r²SCAN run on Ca₂RuO₆ (P4₂/mnm) finished: mean atomic volume = 13.7 A^3/atom
r2SCAN+rVV10 run on vanadium disulfide (P3) finished: mean atomic volume = 18.3 A^3/atom
r2SCAN+U run on CaMgMnO₄ (Pmc2₁) finished: mean atomic volume = 10.2 A^3/atom
r2SCAN+rVV10 run on Al2CrTe4 (P-3m1) finished: mean atomic volume = 30.0 A^3/atom
r²SCAN run on C40 tantalum disilicide (P6₂22) finished: mean atomic volume = 14.4 A^3/atom; vs measured: volume = 14.47 Å³/atom (diffraction)
r²SCAN run on Mg2Zn7Sn2TeO16 (C2221) finished: mean atomic volume = 11.3 A^3/atom
r²SCAN run on TiB₂O₅ (P2₁/c) finished: mean atomic volume = 7.9 A^3/atom
r²SCAN run on NiTi2O6 (P42/mnm) finished: mean atomic volume = 9.8 A^3/atom
r2SCAN+rVV10 run on NaHg₂AlO₄ (P-42₁c) finished: mean atomic volume = 14.1 A^3/atom
r2SCAN+rVV10 run on Ho₃Er₃Ta₄B₂₀ (P6/mmm) finished: mean atomic volume = 10.4 A^3/atom
r²SCAN run on Ta3RhGe2C (F-43m) finished: mean atomic volume = 14.6 A^3/atom
r²SCAN run on IrIn₃ (Cmcm) finished: mean atomic volume = 20.9 A^3/atom
r²SCAN run on GaZr₄Si₂Te₄ (P2/m), non-spin-polarized finished: mean atomic volume = 26.0 A^3/atom
r²SCAN run on Sn₃Si₂O(PO₄)₆ (R-3) finished: mean atomic volume = 14.4 A^3/atom
r²SCAN run on SrCaY₂Co₂Ru₂Si₄ (P222₁) finished: mean atomic volume = 20.3 A^3/atom
r2SCAN+U run on β′-MoO3 (P21/c) finished: mean atomic volume = 13.4 A^3/atom; vs measured: volume = 13.34 Å³/atom (diffraction)
r²SCAN run on LaLu(CN₂)₃ (R3c) finished: mean atomic volume = 17.2 A^3/atom
HSE06 run on La₂GeSi₃ (Imm2) finished: mean atomic volume = 22.2 A^3/atom
r²SCAN run on Tl₅Ir₃O₁₄ (R-3m) finished: mean atomic volume = 12.7 A^3/atom
r2SCANh run on Ag₈CuMg₁₅Ga₇SnS₃₂ (P1) finished: mean atomic volume = 22.1 A^3/atom
PBEsol run on Zr₃Pb₂C₂ (R-3m) finished: mean atomic volume = 18.1 A^3/atom
r²SCAN run on Hf4Zr2Sn3N4 (P3m1) finished: mean atomic volume = 15.9 A^3/atom
r2SCAN+rVV10 run on BaBi₂Ru₈O₂₄ (R-3) finished: mean atomic volume = 13.2 A^3/atom
r²SCAN run on LiAlGe₂N₄ (Pc) finished: mean atomic volume = 10.8 A^3/atom
PBEsol run on LaCo2Al9 (P6/mmm) finished: mean atomic volume = 16.9 A^3/atom
r²SCAN run on Rh6InAl4Sn (Pmmm) finished: mean atomic volume = 14.3 A^3/atom
r²SCAN run on CsSc4N2Te3 (P4/mmm) finished: mean atomic volume = 24.6 A^3/atom
r2SCAN+rVV10 run on zirconium dichloride (P-1) finished: mean atomic volume = 23.6 A^3/atom; vs measured: ZrCl2 (R3m): volume = 21.33 Å³/atom (diffraction)
r2SCAN+rVV10 run on InAlN2 (P1) finished: mean atomic volume = 12.7 A^3/atom
r2SCAN+rVV10 run on 2H-niobium diselenide (P6₃/mmc) finished: mean atomic volume = 22.4 A^3/atom; vs measured: volume = 21.44 Å³/atom (diffraction)
r²SCAN run on NiHf2S4 (P-3m1) finished: mean atomic volume = 19.0 A^3/atom
r²SCAN run on boron nitride (P6₃/mmc) finished: mean atomic volume = 9.4 A^3/atom; vs measured: volume = 9.04 Å³/atom (diffraction)